r²SCAN gives CsPdO6Br [P312] a static dielectric constant of 8.
r²SCAN predicts that CsKGa2S4 [I422] has a density of 3.511 g/cm³, a mean distance to the nearest neighbour of 2.532 Å, a lattice constant a of 8.090 Å, a lattice constant c of 6.355 Å, a mean distance from K to its 10 nearest neighbours of 3.416 Å and a mean distance from Cs to its 10 nearest neighbours of 3.416 Å.
HSE06 gives cadmium mercury zinc selenide (CdHgZn2Se4) [Cm] (-1% axial strain in the [100] direction) a longest distance from Cd to its first shell of neighbours of 2.642 Å and a mean transverse strain of 0.326 %.
r²SCAN gives In5P3Sb2 [I-4m2] (remark: doubtful: the gap is so narrow that the bands may be inverted) a hole mass (harmonic mean over directions) of 0.062 m_e.
AFQMC predicts that B3 AlSb has a volume of 29 Å³/atom. Experimentally, it has a volume of 28.86 Å³/atom (diffraction).
LDA predicts that NaAgCaPbCl6 [R3] has an electron effective mass of 1.40 m_e.
HSE06 gives EuAgSeF [P4/nmm] (remark: doubtful) a calculated band gap of 1.2 eV. Measurements on it find a band gap of 2.11 eV (powder, diffuse reflectance spectroscopy).
HSE06 gives SrCa2Zn intermetallic [P4mm] (remark: without LO-TO splitting) a highest zone-center phonon of 148 cm-1.
HSE06 gives TaW3 intermetallic [Immm] ((001) biaxial strain, ε = -1%) a density of states within about 0.2 eV of the Fermi level of 0.310 states/eV per atom, a mean Fermi velocity of 8.533 10⁵ m/s, an energy relative to the unstrained cell of 5.138 meV/atom and a mean in-plane stress, positive in tension of -5.197 GPa.
GGA-PBEsol predicts that Mg2PtAg intermetallic [Pmmm] (remark: without LO-TO splitting) has a highest zone-center phonon of 307 cm-1.
HSE06 gives yttrium scandium oxide (YScO2) [R-3m] (at 12 GPa) a lowest optical phonon at the zone centre (negative if imaginary) of 146.5 cm⁻¹.
r²SCAN gives YTlSe2 [P63/mmc] a volume of 29 Å³/atom.
r2SCAN+D3(BJ) gives Mo3S3Se2Te [Cm] ((001) biaxial strain, ε = -0.75%) a volume of 20 Å³/atom.
AM05 predicts that TaNbMo4 intermetallic [P-3m1] (remark: doubtful: it includes the strain energy of another functional's geometry) has a formation energy of -0.1 eV/atom.
HSE06 gives Zr3Mo intermetallic [Immm] a volume of 21 Å³/atom.
rMS-RPBEl predicts that Hf2ZrGa3Al6 intermetallic [Fmmm] (at 2 GPa) has a volume of 17 Å³/atom.